Calculated properties

formula	symmetry	case	method	result	measured
SnTlSbBr6	P312, No. 149	-	HSE12s	mean atomic volume 39.1 Å^3/atom	-
SnNi3Pt4	I4/mmm, No. 139	ferromagnetic (100) planes stacked antiferromagnetically	r2SCAN	calculated VBM–CBM gap 0.00 eV	-
AlCa2AgTe4	I-42m, No. 121	-	PBEsol	mean atomic volume 36.0 Å^3/atom	-
cubic titanium(II) oxide	-	-	r2SCAN	density of states N(E) averaged over approximately EF ± 0.2 eV 0.620 states/eV per atom; average band velocity magnitude at EF 5.866 10⁵ m/s; Hill-averaged shear modulus GH 69.80 GPa; Young's modulus E in the Hill approximation 191.0 GPa; ΔE relative to P-62m 316.1 meV/atom; Poisson's ratio (Voigt–Reuss–Hill average) 0.368	-
Cu2Ru	Cmcm, No. 63	-	RPA@r2SCAN	heat of formation 0.27 eV/atom	-
Nb4S6TeSe	Pm, No. 6	-	rev-vdW-DF2	density of states N(E) averaged over approximately EF ± 0.4 eV 0.717 states/eV per atom	-
AgCuInGaSe4	I-4	-	r2SCAN	heat of formation -0.55 eV/atom	-
Zn2SnCdTe4	I-4, No. 82	under biaxial strain of +1.5% in the (001) plane, other dimensions fixed	LMBJ	calculated direct band gap 1.883 eV	-
AlRu3YAs	P-6m2, No. 187	-	PET-OMat-S (machine-learned potential)	frequency of the lowest Γ-point optical mode (negative values denote imaginary frequencies) -63.99 cm-1	-
NiCr2S4	C2/m	-	PBEsol	unit-cell edge length a 11.85 Å; unit-cell edge length b 3.330 Å; length of lattice vector c 5.754 Å; D_calc 4.766 g cm⁻³; mean nearest-neighbour (NN) spacing 2.305 Å; β (conventional cell) 116.7 deg	b = 3.407 Å (286 K, powder neutron diffraction, on the paper's own axes)
AuLuSi	P-6m2, No. 187	-	PBEsol	mean atomic volume 18.6 Å^3/atom	volume = 18.79 Å³/atom (diffraction)
Ga2Ni4CdMg	Cmmm, No. 65	fixed MgCdPt4Ga2 cell	HSE06	calculated VBM–CBM gap 0.00 eV	-